DFT results

In₃GaP₃Sb [Pmm2] was studied in mTASK (remark: doubtful), where its hole effective mass (harmonic mean over directions) equals 0.332 m₀.
HfZr₅N₆ [P4/mmm] was studied in DFT-r2SCAN (remark: doubtful: differences from other cells or methods may come from unequal k-meshes, smearings or other settings), where its electron-phonon resistivity at 300 K equals 17.3 micro-ohm cm.
KTlS₃ [Cmc2₁] was studied in PET-OMat-S (machine-learned potential), where its heat of formation equals -0.52 eV atom⁻¹.
Within DFT (LDA), Ga₃AlN₃As [P3m1] ([11̄00]–[112̄0] shear strain: +1.2%) is found to have a DOS within ~0.2 eV of E_F of 0.133 states/eV per atom, a strain energy E_s of 0.534 meV/atom and a τ of 1.061 GPa.
Within HSEsol, La₃TaO₇ [C222₁] is found to have a cell volume per atom of 14.8 Å3/atom.
Within PBEsol+D3, Ba2AuP [Fm-3m] is found to have a heat of formation of -0.88 eV atom⁻¹.
Within MACE-MPA-0 (machine-learned potential), YScIn₆ [P4/mmm] is found to have a Hill-averaged shear modulus G_H of 25.73 GPa, a Young's modulus E in the Hill approximation of 66.56 GPa, a C11 of 82.06 GPa, a C12 of 45.75 GPa, a C13 of 33.54 GPa and a C33 of 94.21 GPa.
chalcopyrite CuInTe₂ was studied in DFT-r2SCAN, where its cell volume per atom equals 30.3 Å3/atom. In experiments on it, the volume is 29.33 Å³/atom (diffraction).
Within DFT-HSE06, MgCd₂Zn₂O₅ [R3m] is found to have a softest optical mode frequency at q = 0 (negative if unstable) of 37.72 cm⁻¹.
Within evGW0@r2SCAN, TiSn₃S₆Se₂ [R3̄m] is found to have a computed energy gap of 1.23 eV.
Within HSE06+D3(BJ), TiMoS2Te2 [P3m1] is found to have a computed direct band gap of 0.938 eV, a Hill-averaged shear modulus G_H of 36.45 GPa, a Young's modulus E in the Hill approximation of 90.60 GPa, a C11 of 166.4 GPa, a C12 of 46.99 GPa and a C13 of 18.37 GPa.
Within DFT-HSE06, PbSnTe₂ [R3m] (-1.2% strain applied along the [11̄00] axis) is found to have a softest optical mode frequency at q = 0 (negative if unstable) of 41.44 cm⁻¹.
Within vdW-DF3-opt1, Pt₂PdAl [Fmmm] is found to have a DOS within ~0.2 eV of E_F of 0.537 states/eV per atom.
rutile GeO₂ [P4₂/mnm] (+1.6% strain applied along the [001] axis) was studied in revPBE0, where its computed energy gap equals 4.29 eV. Measurements on unstrained GeO2 (rutile, P42/mnm) find a band gap of 4.68 eV (10 K, optical absorption).
Ta₂WCu [Fm3̄m] was studied in SevenNet-0 (machine-learned potential), where its incompressibility equals 202 GPa.
Within M06-SX, ReTiMo₂Te₈ [Pmm2] is found to have a maximum site-projected spin moment of 0.739 μ_B.
Within PET-OMat-S (machine-learned potential), Sc₂Zn₄AlGa₃ [C222] is found to have a cell volume per atom of 17.5 Å3/atom.
Sr₂AuP [R3̄m] was studied in DFT-PBEsol, where its θ_D from elastic constants equals 196.1 K.
BN [F-43m] (-0.5% uniaxial strain along [111]) was studied in DFT-PBEsol, where its strain energy E_s equals 0.502 meV/atom and its σ (uniaxial, tension positive) equals -4.987 GPa.
Within r2SCAN+rVV10, Sr₂CaAu [P4mm] is found to have a heat of formation of -0.38 eV atom⁻¹.
KNa₂ZnH₅ [Immm] ((001) in-plane biaxial strain of -1.5%, no out-of-plane cell relaxation) was studied in WC, where its strain energy E_s equals 1.450 meV/atom and its mean in-plane stress σ_∥ (positive = tensile) equals -1.242 GPa.
Co₃Ni [Pm3̄m] (at 6 GPa) was studied in PET-OMat-S (machine-learned potential), where its softest optical mode frequency at q = 0 (negative if unstable) equals 194.9 cm⁻¹.
Cu [Fm-3m] (+1.5% biaxial strain in the (110) plane, other dimensions held) was studied in DFT-r2SCAN, where its mean NN distance equals 2.528 Å, its shortest center-to-vertex distance in the Cu coordination polyhedron equals 2.528 Å and its longest center-to-vertex distance in the Cu coordination polyhedron equals 2.566 Å.
Cu₃Sc₂InO₆ [C2/m] was studied in DFT-r2SCAN, where its incompressibility equals 145 GPa.
Lu2OSeF2 [R-3m] (+1% biaxial strain in the (11-20) plane) was studied in DFT-r2SCAN, where its softest optical mode frequency at q = 0 (negative if unstable) equals 50.51 cm⁻¹, its average ε_∞ equals 4.627 and its direction-averaged n(0) equals 2.151.
Within HISS, ordered CdS₀.₂₅Te₀.₇₅ [Pmn2₁] is found to have a cell volume per atom of 32.1 Å3/atom.
Within rVV10, BeMgSn2As4 [I-42m] is found to have a heat of formation of -0.22 eV atom⁻¹.
Within WC, B2 LaAg is found to have a DOS within ~0.2 eV of E_F of 1.081 states/eV per atom and an average Fermi velocity of 4.677 10⁵ m/s.
YAlO3 [Pnma] (-2.4% biaxial strain in the (001) plane) was studied in DFT-r2SCAN, where its softest optical mode frequency at q = 0 (negative if unstable) equals 132.8 cm⁻¹, its average ε_∞ equals 3.874 and its direction-averaged n(0) equals 1.968. Experimentally, unstrained YAlO3 (Pnma) has a refractive index of 1.938 (at 589 nm). Experimentally, unstrained YAlO3 (orthorhombic distorted perovskite (Pbnm), Pnma) has an electronic permittivity of 3.677 (single crystal, along a, 300 K, spectroscopic ellipsometry).
Ga4AlP3As2 [R3m] (+1.5% biaxial strain in the (10-10) plane) was studied in DFT-r2SCAN, where its softest optical mode frequency at q = 0 (negative if unstable) equals 49.72 cm⁻¹, its average ε_∞ equals 9.767 and its direction-averaged n(0) equals 3.125.
Within PET-OMat-S (machine-learned potential), LaRhAu₂ [I4/mmm] is found to have a Hill-averaged shear modulus G_H of 35.02 GPa, a Young's modulus E in the Hill approximation of 95.28 GPa, a C11 of 149.4 GPa, a C12 of 125.7 GPa, a C13 of 81.15 GPa and a C33 of 155.0 GPa.
Within BLYP, ordered Mg₀.₇₅Zn₀.₂₅Te [P4̄3m] (remark: without LO-TO splitting) is found to have an ω_max(Γ) of 256 cm⁻¹.